Ge1 Ru2 Si1 (P2₁, monoclinic) by MACE-MPA-0 (machine-learned potential) -> mean atomic volume 13.9 Å^3/atom
Ag1 Ga1 O1 Se1 (R3m, rhombohedral) by MACE-MPA-0 (machine-learned potential) -> mean atomic volume 15.8 Å^3/atom
Al2 Ga3 N6 Sc1 (P3m1, trigonal), pressurized to 8 GPa by DFT (PBE) -> mean atomic volume 11.3 Å^3/atom
Br2 Mg1 (R3̄m, rhombohedral) by PBE+D3(BJ) -> mean atomic volume 26.5 Å^3/atom
Cr3Si-type Nb₃Sb, +1.6% [001] uniaxial strain by DFT (PBEsol) -> mean atomic volume 18.1 Å^3/atom [experimental value: unstrained Nb3Sb (Pm-3n): volume 18.19 Å³/atom (diffraction)]
Pb1 Se1 Sn2 Te2 (P3m1, trigonal) by DFT (PBE) -> mean atomic volume 32.3 Å^3/atom
Al1 As4 Ga3 In1 Sb1 (Cm, monoclinic) by DFT (PBEsol) -> mean atomic volume 25.0 Å^3/atom
Ga1 Sb1, +1% [110] uniaxial strain by DFT (PBE) -> mean atomic volume 30.2 Å^3/atom
Cu2 Ru3 (P3̄m1, trigonal) by DFT (PBE) -> mean atomic volume 14.3 Å^3/atom
As2 Ba1 (P6/mmm, hexagonal) by DFT-LDA -> mean atomic volume 27.0 Å^3/atom [experimental value: As2 Ba1 (Pc): volume 28.99 Å³/atom (diffraction)]
Mg2ZnO3 (P3m1), P3m1 order with 33% unlike pairs by r2SCAN meta-GGA -> mean atomic volume 11.8 Å^3/atom
Nb (Im-3m) by AM05 -> mean atomic volume 17.6 Å^3/atom [experimental value: volume 18.56 Å³/atom (diffraction)]
YInN2 (P4/mmm) by DFT (PBE) -> mean atomic volume 14.0 Å^3/atom
O2 Zr1 (Pca2₁, orthorhombic) by DFT (PBE) -> mean atomic volume 11.6 Å^3/atom [experimental value: volume 11.28 Å³/atom (diffraction)]
Re1 W3 (Immm, orthorhombic) by MACE-MPA-0 (machine-learned potential) -> mean atomic volume 15.7 Å^3/atom
Al1 B7 N8 (Imm2, orthorhombic), pressurized to 8 GPa by PBE+D3(BJ) -> mean atomic volume 8.2 Å^3/atom